Simulation summary

crystal & symmetry & system & theory & remark & result & experiment \\
\hline
CN2Sc6 & - & slab model of the (100) surface, about 14 Å thick (on the ordered crystal's own axes), with Ga for the outermost Sc & DFT-PBEsol & - & near-Fermi-level density of states (DOS, window half-width ≈ 0.2 eV) 0.434 states/eV per atom & - \\
BaIr & P6_3/mmc, hexagonal & neutral C at an interstitial site, 32-atom cell, Ba-rich & r²SCAN+D3(BJ)+SOC & doubtful: it includes the strain energy of another functional's geometry & defect formation energy 0.89 eV & - \\
Ge11Sn & Pm, monoclinic & - & DFT-HSE06 & - & near-Fermi-level density of states (DOS, window half-width ≈ 0.4 eV) 0.018 states/eV per atom & - \\
Ba2SeTe & P4/mmm & neutral Te vacancy, 32-atom cell & DFT-PBEsol & doubtful: the moment doesn't fit the electron count, so bands are partly filled on this k-mesh & computed widest DOS gap near the Fermi level EF 1.056 eV; computed electronic gap between occupied and empty levels 0.000 eV & - \\
AgCaLaPd & Pm, monoclinic & - & DFT-HSE06 & - & atomic volume 26.6 Å3/atom & - \\
D019 Co3Mo & - & - & HISS & - & near-Fermi-level density of states (DOS, window half-width ≈ 0.4 eV) 0.423 states/eV per atom; spin polarization near the Fermi level -1.88 %; maximum local spin moment 1.916 μB & - \\
CrNbP & P-62m, hexagonal & - & DFT-PBEsol & - & atomic volume 13.1 Å3/atom & - \\
Sr3PdSn3Bi2 & P-62m & (10-10) surface, 21.2 Å film & DFT-PBEsol & - & E_surf 0.48 J m-2 & - \\
MoRh3Zn2 & P4/mmm, tetragonal & (110) surface, 4.0 Å film & DFT-HSE06 & - & workfunction 4.69 eV & - \\
Hf6PdGa2 & P-62m & (10-10) surface, 20.2 Å film & r²SCAN+SOC & - & workfunction 4.12 eV & - \\
Hf5Sb3 & Fmmm, orthorhombic & - & v2-sregTM & - & near-Fermi-level density of states (DOS, window half-width ≈ 0.4 eV) 0.465 states/eV per atom & - \\
titanium orthosilicate & P2_1/c, monoclinic & (010) surface, 8.8 Å film & LAK & - & electron affinity χ 5.38 eV & - \\
Ca3NiIn3Ge2 & P-62m & (10-10) surface, 6.3 Å film & DFT-r2SCAN & - & average nearest-neighbour interatomic distance 2.894 Å; slab thickness d between the centres of the outermost atoms 5.190 Å; shortest interatomic distance 2.833 Å & - \\
AgBa2Cu & R3m, rhombohedral & neutral Ba monovacancy (site 1 of 2), 28-atom cell & HSE12 & - & near-Fermi-level density of states (DOS, window half-width ≈ 0.4 eV) 0.589 states/eV per atom & - \\
copper indium sulfide & Pna2_1, orthorhombic & (010) surface, 7.7 Å film & DFT-HSE06 & - & electron affinity χ 4.02 eV & CuInS2 (chalcopyrite, I-42d): electron affinity 4.04 eV \\
AlIn3O8Zn2 & R-3m, rhombohedral & - & DFT-r2SCAN & - & lattice parameter a 6.201 Å; lattice constant c 15.00 Å & - \\
Co5RhTi2 & I4/mmm, tetragonal & neutral Co-on-Ti antisite, 32-atom cell, from the pure elements & N12 & doubtful: it includes the strain energy of another functional's geometry & defect formation energy 2.11 eV & - \\
Al2InIr3 & P4/mmm, tetragonal & - & DFT-r2SCAN & - & near-Fermi-level density of states (DOS, window half-width ≈ 0.4 eV) 0.237 states/eV per atom & - \\
wolframite-type magnesium molybdate & - & Ag incorporated on the Mo sublattice, 25% Ag & DFT-HSE06 & - & computed widest DOS gap near the Fermi level EF 1.137 eV; computed electronic gap between occupied and empty levels 0.717 eV; cell spin magnetic moment 1 μB; maximum local spin moment 0.495 μB & undoped MgMoO4 (C2/m): band gap 4.97 eV (single crystal, optical absorption edge) \\
Mo3Nb2 & P4/mmm, tetragonal & neutral Mo monovacancy (site 4 of 4), 40-atom cell, Mo-rich & PET-MAD-S 1.6 (machine-learned potential) & - & defect formation energy 2.04 eV & - \\
LaO6Sr2Ta & P2_1/c, monoclinic & neutral Ta-on-La antisite, 40-atom cell, from the pure elements & SevenNet-l3i5 (machine-learned potential) & - & defect formation energy 3.54 eV & - \\
CaMg4Rh & Pmma & neutral Mg vacancy (5-fold site), 24-atom cell, from the pure elements & PET-OMAD-S (machine-learned potential) & - & defect formation energy 1.46 eV & - \\
BHf2Ru6 & Fm-3m, cubic & Ga incorporated on the B sublattice, 1 in 4 & vdW-DF2 & - & near-Fermi-level density of states (DOS, window half-width ≈ 0.4 eV) 1.181 states/eV per atom & - \\
C3Hf2Nb & P-3m1, trigonal & - & r²SCAN+SOC & - & computed electronic band gap 0.00 eV & - \\